Simulation summary

DFT-r2SCAN run on AlCTa2 MAX phase finished: volume = 14 Å³/atom
OFR2 run on O2Sn (C2/m, No. 12) finished: volume = 14 Å³/atom; vs experiment: O2Sn (P42/mnm): volume = 11.92 Å³/atom (diffraction)
mBEEF run on GaNSr (P4/nmm, No. 129), -1% strain applied along the [100] axis finished: volume = 19 Å³/atom
PET-OMAD-S (machine-learned potential) run on Cl4Cs2Mg (I4/mmm, No. 139) finished: volume = 30 Å³/atom; vs experiment: Cl4Cs2Mg (Pnma): volume = 34.72 Å³/atom (diffraction)
r2SCAN+rVV10 run on O5Ta2 (Cmmm, No. 65), ε_biax = +1.2% in the (100) plane finished: volume = 14 Å³/atom; vs experiment: unstrained O5Ta2 (Pmmm): volume = 12.73 Å³/atom (diffraction)
SevenNet-l3i5 (machine-learned potential) run on cubic InN finished: volume = 16 Å³/atom; vs experiment: InN (P63mc): volume = 15.39 Å³/atom (diffraction)
WC run on BiK3O9Ta2 (P-3m1, No. 164), ε_biax = +2.25% in the (0001) plane finished: volume = 14 Å³/atom
DFT-PBEsol run on NiPtRu2 (Cmmm, No. 65), ε_biax = +0.8% in the (100) plane finished: volume = 13 Å³/atom
PET-MAD-S 1.6+D3(BJ) (machine-learned potential) run on H2ILa (R-3m, No. 166) finished: volume = 21 Å³/atom
SCAN+rVV10 run on CdHfN2 (P3m1) finished: volume = 13 Å³/atom
DFT-HSE06 run on ordered Ba0.5Sr0.5PdAs (P-3m1, No. 164) finished: volume = 25 Å³/atom
DFT-PBEsol run on FePd3Al4 (P4/mmm) finished: volume = 13 Å³/atom
PET-OMAD-S+D3(BJ) (machine-learned potential) run on SO3 (P21/c), +2% biaxial strain in the (010) plane finished: volume = 14 Å³/atom; vs experiment: unstrained SO3 (P21/c): volume = 13.78 Å³/atom (diffraction)
r2SCAN+rVV10 run on Hg3Mn3Se4Te2 (P3m1, No. 156) (remark: not the ground state) finished: volume = 29 Å³/atom
DFT-HSE06 run on TaCu2 (Immm) finished: volume = 14 Å³/atom
PET-OMAD-S+D3(BJ) (machine-learned potential) run on MgCdTe2 (P-4m2), -1.2% biaxial strain in the (001) plane finished: volume = 32 Å³/atom
DFT-PBEsol run on HfSe2 (Pbca, No. 61) finished: volume = 22 Å³/atom
DFT-PBEsol run on Mg7S2Se3Te2 (R3m, No. 160) finished: volume = 27 Å³/atom
GFN1-xTB (tight binding) run on ordered Sn0.5Si0.125Ge0.375 (R3m, No. 160) finished: volume = 28 Å³/atom
vdW-DF3-opt2 run on GeSi2 (P-3m1, No. 164), at 1 GPa finished: volume = 21 Å³/atom
DFT-r2SCAN run on ordered Cs0.5Rb0.5H (R3m, No. 160) finished: volume = 29 Å³/atom
DFT-PBEsol run on thortveitite-type O7Si2Y2, ε_biax = -1% in the (001) plane finished: volume = 13 Å³/atom; vs experiment: unstrained O7Si2Y2 (C2/m): volume = 12.92 Å³/atom (280 K, diffraction)
DFT-HSE06 run on Ag2Ge2LaSr (P-3m1, No. 164) finished: volume = 25 Å³/atom
DFT-r2SCAN run on bcc K, ε_biax = -2% in the (001) plane finished: volume = 76 Å³/atom; vs experiment: unstrained K (Im-3m): volume = 75.62 Å³/atom (diffraction)